Simulation summary

According to r2SCAN+SOC, TiNb2Mo2N5 in P3m1 has a DOS within ~0.2 eV of EF of 0.343 states/eV per atom.
According to LC-ωPBE, NaCuAl2Se4 in I-4 (remark: without LO-TO splitting) has a top zone-centre optical mode of 389 cm⁻¹.
According to HSE06 hybrid DFT, HfTiSi in I4/mmm has a lowest ω_opt(Γ) (< 0 if imaginary) of 107.6 cm⁻¹.
According to DFT (PBEsol), Ni6In5Sn in R32 has a DOS within ~0.4 eV of EF of 0.545 states/eV per atom, a highest phonon frequency at q = 0 for the cell used in the calculation of 233.6 cm⁻¹ and an enthalpy of mixing ΔH_mix from the P63/mmc end members NiSn and NiIn of -2.852 meV atom⁻¹.
At the HSE12s+SOC level, WRu3O8 in Immm (remark: doubtful) shows a calculated VBM–CBM gap of 0.25 eV.
At the DFT-LDA level, zinc blende BeSe (ε_biax = +1% in the (001) plane) (remark: without LO-TO splitting) shows a top zone-centre optical mode of 514 cm⁻¹. Experimentally, BeSe (F-43m) has a highest zone-centre phonon of 501 cm⁻¹ (film, Raman scattering).
At the r2SCAN+D3(BJ) level, SrMgO2 in I41/amd shows a ⟨ε∞⟩ of 3.454, a n∞ (orientational average) of 1.858 and an optical birefringence (extraordinary minus ordinary) of -0.054.
At the WC level, SrPdCd4 in F-43m shows a heat of formation of -0.28 eV/atom.